Calculated properties

With r²SCAN, we obtain for Ge3La [P63/mmc] a main component Vzz of the EFG tensor at La of 6.64 ×10²¹ V/m², a ηQ(La) of 0.00, a magnitude of CQ(La) of 33.1 MHz, a maximum lanthanum nuclear quadrupole resonance (NQR) frequency of 7.08 MHz, a main component Vzz of the EFG tensor at Ge of -6.77 ×10²¹ V/m² and a ηQ(Ge) of 0.98.
Calculations on La6FeIn2 [P-62m] with r²SCAN yield a plasma energy of 1.58 eV, an rms Fermi velocity ⟨v_F²⟩^(1/2) of 2.25 ×10⁵ m/s, a ρλ of 48.2 ×10⁻¹⁶ Ω m², a ħω_p,min of 1.15 eV, a maximum plasma frequency of 2.20 eV and a resistivity–mean free path product along the best axis of 27.2 ×10⁻¹⁶ Ω m².
With r²SCAN, we obtain for Al4GeRh [I41/amd] an unscreened free-electron (Drude) plasma energy of 4.99 eV, a minimum Drude plasma frequency over polarization directions of 4.91 eV, an energy of the lowest plasmon mode of 16.59 eV, a solar energy absorption of an opaque layer of 46 %, a luminous transmittance T_lum for a 10 nm thin film of 21 % and a hyperbolic window width of 0.00 eV.
With r²SCAN, we obtain for InNi2Sm2 [Cmmm] a DOS(EF) of 0.56 per eV per atom.
With r²SCAN, we obtain for Nb2O6Ra [P21/c] a CB effective mass me* at 4° from the a* direction of 1.0 mₑ, an electron effective mass me* at 4° from c of 3.1 mₑ and an electron effective mass along the b axis of 3.4 mₑ.
With HSE06, we obtain for GdNbO4 [C2/c] a computed E_gap of 5.2 eV. As measured, it has an optical gap of 4.93 eV (from a fit that allows for excitons, at an unstated temperature, by diffuse reflectance, on a powder).
With r2SCAN+rVV10, we obtain for Bi2Sn3S8 [C2/m] an average volume per atom of 26 Å³/atom.
Calculations on CrCo2InC [P4/mmm] with r²SCAN yield a net spin moment of 0.8 μB/atom.
With r2SCAN+rVV10, we obtain for Cl18CsErTa6 [P-31c] a Ta–Cl nearest-neighbor distance of 2.45 Å, an Er–Cl nearest-neighbor distance of 2.63 Å and a Cs–Cl nearest-neighbor distance of 3.75 Å.
With r²SCAN, we obtain for Co2FeLa2 [Immm] a Fe–Co nearest-neighbor distance of 2.38 Å and a La–Co nearest-neighbor distance of 3.03 Å.
With r²SCAN, we obtain for FeTi4V [C2/m] a 44 component of the elastic stiffness tensor in Voigt notation of 70.4 GPa, a 55 component of the elastic stiffness tensor in Voigt notation of 55.0 GPa, a 66 component of the elastic stiffness tensor in Voigt notation of 52.5 GPa, a 15 component of the elastic stiffness tensor in Voigt notation of 5.1 GPa, a 25 component of the elastic stiffness tensor in Voigt notation of 7.2 GPa and a 35 component of the elastic stiffness tensor in Voigt notation of 0.7 GPa.
With r2SCAN+rVV10, we obtain for Na3Ce2VSe6 [C2/m] a V–Se nearest-neighbor distance of 2.72 Å, a Ce–Se nearest-neighbor distance of 2.90 Å and a Na–Se nearest-neighbor distance of 2.94 Å.